DFT results

Calculations on RbSiH3 in P2_1/m, monoclinic with DFT (LDA) yield a hole mass (harmonic mean over directions) of 1.875 m_e, a shear modulus (Hill average) of 8.91 GPa, a Young's modulus (Hill average) of 22.68 GPa, a Poisson's ratio (Hill average) of 0.273, a longitudinal speed of sound in a polycrystal of 3.418 km/s and a transverse speed of sound in a polycrystal of 1.911 km/s.
With PET-MAD-S 1.6 (machine-learned potential), we obtain for V4WRu in Cmmm (remark: without LO-TO splitting) a highest zone-center phonon frequency of 339 cm-1.
With DFT (r2SCAN), we obtain for GeSn2 in P3m1, trigonal (uniaxial [0001] strain of +4.5%, laterally clamped) a lowest optical phonon at the zone centre (negative if imaginary) of 27.02 cm⁻¹.
Calculations on lutetium silver carbide (Lu2AgC) in R-3m, rhombohedral with HISS yield a volume of 19.8 Å³/atom.
With optPBE-vdW, we obtain for strontium manganese lead telluride (Sr2MnPbTe4) in P2/m, monoclinic (in the Sr2CaPbTe4 lattice) a net magnetic moment of 0.62 μB/atom.
Calculations on titanium tantalum carbide (TiTaC2) in P-3m1, trigonal with hybrid DFT (HSE06) yield a density of states within about 0.4 eV of the Fermi level of 0.200 states/eV per atom.
Calculations on LuHAt2 in P63/mmc (at 2 GPa) with rVV10 yield a lowest optical phonon at the zone centre (negative if imaginary) of 16.74 cm⁻¹.
With PET-OMat-S (machine-learned potential), we obtain for Lu5Co4Cu in P4/mmm a volume of 17.7 Å³/atom.
With DFT-PBEsol, we obtain for CaCu4In intermetallic in F-43m, cubic ([001] axis strained uniaxially by +1.5%) a density of states within about 0.2 eV of the Fermi level of 0.478 states/eV per atom, an energy relative to the unstrained cell of 1.087 meV/atom and a uniaxial stress, positive in tension of 1.500 GPa.
With MACE-MPA-0 (machine-learned potential), we obtain for ordered LiScS0.5Te1.5 in C2, monoclinic a bulk modulus of 21 GPa.
Calculations on WRh2 intermetallic in Cmcm, orthorhombic with DFT (r2SCAN) yield a volume of 14.3 Å³/atom.
With r2SCAN+rVV10, we obtain for ordered Zr0.5Ti0.5Si in Pmn2_1, orthorhombic a volume of 16.1 Å³/atom.
With DFT-PBEsol, we obtain for ordered Sr0.5Ca1.5Zn in P4mm, tetragonal (remark: without LO-TO splitting) a highest zone-center phonon frequency of 173 cm-1.
With PET-MAD-S 1.6 (machine-learned potential), we obtain for ordered Cd0.8Hg0.2Te in Imm2, orthorhombic a lowest optical phonon at the zone centre (negative if imaginary) of 12.60 cm⁻¹, a mean lattice thermal conductivity at 300 K of 1.555 W/(m K) and a mean lattice thermal conductivity at 300 K with a single isotope of each element of 1.562 W/(m K).
Calculations on cesium telluride (Cs2Te5) in C2/m, monoclinic with DD-RSH-CAM yield a calculated smallest direct gap of 1.390 eV.
With DFT-PBEsol, we obtain for Au in Fm-3m, cubic ([001] axis strained uniaxially by +3%) a calculated band gap of 0.00 eV. Measurements on unstrained Au (Fm-3m) find a band gap of 0 eV (a metal, no gap).